Calculated properties

When Li5SiSb4 [C2/m] is calculated with r2SCAN meta-GGA, the ρ is 4.48 g/cm3, the signed distance to the hull of all other phases (positive above) is 134 meV/atom, the cohesive energy is 2.64 eV/atom and the density of states at the Fermi level is 0.17 per eV per atom. When MgGa2N2 [R-3m] is calculated with HSE06 hybrid DFT, the theoretical Eg (direct) is 2.76 eV and the theoretical band gap including spin-orbit coupling is 2.35 eV. When O4 Sc2 Sn1 [Pnma] is calculated with an independent-particle absorption spectrum (r2SCAN, shifted to HSE06's gap), the IPA birefringence Δn(0) in the static limit is 0.152, the variation of the optical absorption onset with polarisation is 0.17 eV, the static refractive index in the independent-particle approximation is 2.34, the high-frequency dielectric constant ε∞ in the independent-particle approximation is 5.47, the α at λ = 589 nm is 0.00 per μm and the birefringence at 589 nm (if below the direct band gap) is 0.218. When Cd1 Cu1 Ga1 S3 [Cm] is calculated with HSE06 hybrid DFT, the V/N is 21.0 Å³ per atom. When Cu2V2O7 (copper divanadate) [P21/c] (gap: HSE06, wavelength: 193, period: 100, width: 30, height: 150) is calculated with Meep, on r2SCAN+U with the gap of HSE06, the WGP ER (λ = 193 nm) is 37.3 dB and the pass-axis transmittance of the wire grid at 193 nm is 24 %. We ran r2SCAN+rVV10 on osarsite (OsAsS) and found that its ρ is 10.03 g/cm3, its signed distance to the hull of all other phases (positive above) is 43 meV/atom and its cohesive energy is 5.32 eV/atom. In the lab, it shows a density of 10.03 g/cm³ (arsenopyrite type, 298 K, X-ray density). When Bi1 O6 Te1 Y1 [P212121] is calculated with r2SCAN meta-GGA, the ρ is 6.80 g/cm3, the signed distance to the hull of all other phases (positive above) is -5 meV/atom and the cohesive energy is 4.89 eV/atom. When Ca3V2O8 [P21/c] is calculated with HSE06 hybrid DFT, the theoretical Eg (direct) is 5.38 eV, the ρ is 2.77 g/cm3 and the signed distance to the hull of all other phases (positive above) is 64 meV/atom. Experimentally, Ca3V2O8 (II, trigonal, R3c) has a density of 3.172 g/cm³. Experimentally, Ca3V2O8 (R3c) has an optical gap of 3.55 eV (powder, UV-vis diffuse reflectance onset). We ran r2SCAN meta-GGA on Au4 Mg1 Zn3 [Im-3m] and found that its formation energy per atom is -0.32 eV/atom. We ran PET-MAD, in a cluster expansion on structures that the potential relaxed and DFT didn't on Ge1 Mg6 Sb1 [P4/nmm] (pair: Ge Sb) and found that its critical temperature for disordering predicted by a machine-learned interatomic potential's cluster expansion is 1360 K, its proportion of antisites at 1000 K predicted by a cluster expansion of machine learning interatomic potential energies is 13.1 % and its energy of ordering from the cluster expansion of a machine-learned force field is 21 meV/atom. We ran r2SCAN meta-GGA on Ga2 Pb1 Te4 [I422] and found that its electronic contribution to the dielectric constant from r2SCAN is 13.25. When Co1 Mn1 Zn2 [Immm] is calculated with r2SCAN meta-GGA, the net magnetic moment μ is 1.27 μB/atom. We ran r2SCAN meta-GGA on a (11-20) slab of karelianite (divanadium trioxide) and found that its work function is 4.30 eV. As measured, V2O3 (R-3c) has a work function of 4.9 eV (photoemission spectroscopy). When Mo1 O9 Te3 [P31c] is calculated with r2SCAN+rVV10, quasi-harmonic to first order, the thermal expansion coefficient along the c axis at 300 K calculated with r2SCAN is 15.2 ×10⁻⁶ K⁻¹. We ran r2SCAN+U on Co2Pt3O8 [P4332] and found that its net magnetic moment μ is 0.00 μB/atom. We ran r2SCAN meta-GGA on a Fe4 O7 Sr1(11-20) slab [P312] and found that its surface formation energy is 0.98 J m-2. We ran r2SCAN meta-GGA on Bi2 Ir1 [P21/c] and found that its net magnetic moment μ is 0.00 μB/atom. When an Ir1 Te3(001) slab [Pnnm] is calculated with r2SCAN+rVV10, the surface formation energy is 0.65 J m-2. We ran r2SCAN meta-GGA on Mn6 Mo1 O12 [R-3] and found that its ρ is 5.27 g/cm3, its signed distance to the hull of all other phases (positive above) is 77 meV/atom and its cohesive energy is 5.12 eV/atom. When Ba2 Ce1 Mn1 O6 [Fm-3m] is calculated with r2SCAN meta-GGA, the formation energy per atom is -3.02 eV/atom. When Cd1 O2 Sr1 [Pmmn] is calculated with Boltzmann transport at a constant relaxation time (r2SCAN's bands fitted to HSE06's, with spin-orbit coupling), the ratio of the maximum n-type power factor along the best axis to the worst-axis power factor at the same carrier concentration and 600 K is 1.4, the peak σS² along the most favourable axis relative to σS² along the least favourable axis at equal p-type doping (600 K) is 1.9 and the Fermi surface complexity factor at a hole concentration of 10²¹ cm⁻³ and 600 K is 15.1. When Na2CuTiO4 [P-1] is calculated with derived from displacements and Berry phases for the dielectric response (r2SCAN+U), the ω_min of the polar optical modes is 142 cm^-1. We ran Ziman's formula (on r2SCAN's electron-phonon coupling, with PBEsol's spin-orbit correction) on TaMoN [P4/nmm] (spin-orbit: if heavy) and found that its phonon-limited TCR at 300 K (r2SCAN, including any SOC correction) is 0.387 % per K. We ran r2SCAN meta-GGA on Ca3 S5 Sc2 [C2/m] and found that its smallest principal value of ħω_p is 2.60 eV, its intermediate-to-maximum principal plasma frequency ratio is 0.83, its α_sol (flat surface) is 62 %, its light transmittance τv of a layer of thickness 200 nm under daylight illumination is 11 %, its negative of the ratio of the real to the imaginary part of the permittivity at 555 nm is 0.00 and its reflectance R at λ = 555 nm is 8 %.